First-principles data

Ta3Mn3Sb2 (space group Pmm2)
functional: r2SCAN
density of states within about 0.2 eV of the Fermi level: 0.877 states/eV per atom
spin polarisation near the Fermi level: 3.94 %
largest spin moment on one atom: 3.246 μB

RbAu3Se2 (space group P-3m1)
functional: HSE06@PBE
calculated band gap: 1.67 eV

zirconium(III) nitride (space group P63/mmc), -3% biaxial strain parallel to (0001)
functional: WC
remark: without LO-TO splitting
highest zone-center phonon frequency: 652 cm-1

Pt5CoSi2Ge (space group Pm)
functional: MACE-MPA-0 (machine-learned potential)
shear modulus (Hill average): 43.68 GPa
Young's modulus (Hill average): 121.6 GPa
Poisson's ratio (Hill average): 0.392
longitudinal speed of sound in a polycrystal: 4.086 km/s
transverse speed of sound in a polycrystal: 1.720 km/s
elastic Debye temperature: 237.3 K

MgZn4CdS6 (space group C2)
functional: PBE+D3
mean electron effective mass: 0.18 m_e

cubic diamond (carbon)
functional: AM05
volume: 5.6 Å³/atom
observed: volume 5.67 Å³/atom (323 K, diffraction)

Pb2SnTiO6 (space group Pmm2)
functional: PBE
lattice constant a: 4.024 Å
lattice constant b: 7.983 Å
lattice constant c: 4.310 Å
density: 8.120 g/cm³
mean distance to the nearest neighbour: 2.061 Å

FeCoPdNi (space group Pmmm), +2.4% [001]/[100] shear strain
functional: PBE
net magnetic moment: 1.38 μB/atom
observed: unstrained Fe0.25Co0.25Ni0.25Pd0.25 (alloy, Fm-3m): saturation moment per atom 1.458 μB (50 K, isothermal magnetization curve)

Mg2ZnO3 (space group P-3m1), +3% biaxial strain parallel to (0001)
functional: GW (G0W0@PBEsol)
calculated smallest direct gap: 4.958 eV

HfZrNb2O8 (space group C222)
functional: PBE
formation energy: -2.90 eV/atom

ordered In0.5Al0.5N (space group C2/m)
functional: r2SCAN
volume: 10.7 Å³/atom

LiFe6Ge4 (space group R-3m), -0.75% biaxial strain parallel to (0001)
functional: PBEsol
strain normal to the (0001) plane: 0.476 %

Nb3AsP2 (space group Cm), Cm-type order, 42% pairs of dissimilar atoms
functional: PBE
formation energy: -0.90 eV/atom

titanium monosilicide (space group Cmmm)
functional: PBE
volume: 14.7 Å³/atom

Sr2CaMoO6 (space group Fm-3m)
functional: PBE
volume: 14.4 Å³/atom
observed: Sr2CaMoO6 (P21/c): volume 13.79 Å³/atom (diffraction)

Au2CdSnO4 (space group P4mm)
functional: rVV10
formation energy: -0.46 eV/atom

CoZnO3 (space group R-3), [0001] axis strained uniaxially by +1%
functional: PBEsol
net magnetic moment: 0.20 μB/atom

zinc-blende ZnSe (space group F-43m)
functional: r2SCAN+D3(BJ)
volume: 22.2 Å³/atom
observed: volume 22.76 Å³/atom (diffraction)

KMgSb (space group P4/nmm), -2% biaxial strain parallel to (001)
functional: PBE
volume: 31.8 Å³/atom
observed: unstrained KMgSb (P4/nmm): volume 31.65 Å³/atom (diffraction)

TiTaNbAl9 (space group Fmm2)
functional: RPBE
remark: doubtful: it includes the strain energy of another functional's geometry
formation energy: -0.38 eV/atom

Cu2PbSnTe4 (space group I-4), +2.4% biaxial (100) strain at constant perpendicular cell length
functional: PBE+D3
density of states within about 0.2 eV of the Fermi level: 0.584 states/eV per atom
energy relative to the unstrained cell: 10.31 meV/atom
mean in-plane stress, positive in tension: 1.893 GPa

PtSb (space group F-43m)
functional: PBEsol
formation energy: -0.06 eV/atom
observed: PtSb (P63/mmc): formation enthalpy -105 kJ/mol (298.15 K, direct synthesis calorimetry)

Co2Pt3Si10 (space group I4/mmm)
functional: PBEsol
volume: 14.4 Å³/atom

CoNiGe2 (space group Pmn21), +2% biaxial strain parallel to (001)
functional: PBEsol
density of states within about 0.2 eV of the Fermi level: 0.434 states/eV per atom

CoPtCu (space group P3m1)
functional: r2SCAN
density of states within about 0.2 eV of the Fermi level: 0.799 states/eV per atom
mean Fermi velocity: 4.102 10⁵ m/s
spin polarisation near the Fermi level: -58.71 %
largest spin moment on one atom: 2.166 μB

dhcp aluminium (space group P63/mmc)
functional: PBEsol
volume: 16.1 Å³/atom
observed: Al (Fm-3m): volume 16.41 Å³/atom (diffraction)

Cs3HBr2 (space group P-6m2)
functional: PBE
volume: 45.3 Å³/atom

Sn2SiGeSe8 (space group Pmmm)
functional: PBEsol
density: 5.383 g/cm³
mean distance to the nearest neighbour: 2.551 Å
lattice constant a: 3.846 Å
lattice constant b: 8.716 Å
lattice constant c: 8.925 Å
mean distance from the Se site to its first shell of neighbours: 2.607 Å

zinc tin diarsenide (space group P-4m2)
functional: LDA
formation energy: -0.09 eV/atom
observed: ZnSnAs2 (I-42d): formation enthalpy -58.6 kJ/mol

ordered TaS0.5Se1.5 (space group Cm)
functional: PBE+D3(BJ)
density: 8.450 g/cm³
mean distance to the nearest neighbour: 2.523 Å
lattice constant a: 11.78 Å
lattice constant b: 6.774 Å
lattice constant c: 7.338 Å
β of the conventional cell: 122.1 °

Cd3STe2 (space group I-4m2), +2% biaxial strain parallel to (100)
functional: HSE06
calculated band gap: 1.16 eV

ZrNbMo2 (space group P2/m)
functional: r2SCAN
remark: doubtful
mean Fermi velocity: 4.507 10⁵ m/s